Q: What does PBEsol give for a two-dimensional crystal of As2SeTe2 (same cell size and shape as Sb2SeTe2) (remark: without LO-TO splitting)?
A: The ω_max(Γ) is 196 cm^-1.

Task: estimate the PET-MAD-S 1.6 (machine-learned potential) result for TiGe (F-43m, No. 216) (remark: without LO-TO splitting).
Answer: ω_max(Γ) 254 cm^-1

Task: estimate the SevenNet-0 (machine-learned potential) result for MgTiO3 (magnesium titanium trioxide) (R-3c, No. 167) (remark: without LO-TO splitting).
Answer: ω_max(Γ) 748 cm^-1
In the lab, MgTiO3 (R-3) shows a highest zone-centre phonon of 714 cm⁻¹ (powder, 293 K, Raman spectroscopy).

Task: estimate the PBEsol result for a two-dimensional crystal of HfSSe (uniaxial strain of +3.2% parallel to the shortest primitive vector) (remark: without LO-TO splitting).
Answer: ω_max(Γ) 302 cm^-1

Q: What does PBEsol give for α-cristobalite silicon(IV) oxide (P41212, No. 92) (uniaxially strained by +1% along [001]) (remark: without LO-TO splitting)?
A: The ω_max(Γ) is 1189 cm^-1.
As measured, unstrained SiO2 (P41212) has a highest zone-centre phonon of 1196 cm⁻¹ (powder, infrared spectroscopy).

Task: estimate the PBE result for LiC (Immm, No. 71) (+2% (001) biaxial strain, out-of-plane dimension fixed) (remark: without LO-TO splitting).
Answer: ω_max(Γ) 1868 cm^-1
As measured, unstrained LiC (Immm) has a highest zone-centre phonon of 1872 cm⁻¹ (powder, Raman at room temperature).

Q: What does PBE+D3(BJ) give for MgI2 (magnesium diiodide) (R-3m, No. 166) (+3% (0001) biaxial strain, out-of-plane dimension fixed) (remark: without LO-TO splitting)?
A: The ω_max(Γ) is 248 cm^-1.

Q: What does MACE-MPA-0 (machine-learned potential) give for zinc-blende SiGe (remark: without LO-TO splitting)?
A: The ω_max(Γ) is 316 cm^-1.
Experimentally, Si0.5Ge0.5 (diamond-type random alloy, Fd-3m) has a highest zone-centre phonon of 490 cm⁻¹ (film, 300 K, Raman scattering).

Task: estimate the PET-OMat-S (machine-learned potential) result for AgAlSSe (Cc, No. 9) (remark: without LO-TO splitting).
Answer: ω_max(Γ) 411 cm^-1

Task: estimate the LDA result for YPdSn (F-43m, No. 216) (remark: without LO-TO splitting).
Answer: ω_max(Γ) 173 cm^-1

Q: What does optB88-vdW give for BaSnS3 (P3m1) (remark: without LO-TO splitting)?
A: The ω_max(Γ) is 314 cm^-1.

Task: estimate the SevenNet-l3i5 (machine-learned potential) result for InSc3O6 (Cm) (remark: without LO-TO splitting).
Answer: ω_max(Γ) 637 cm^-1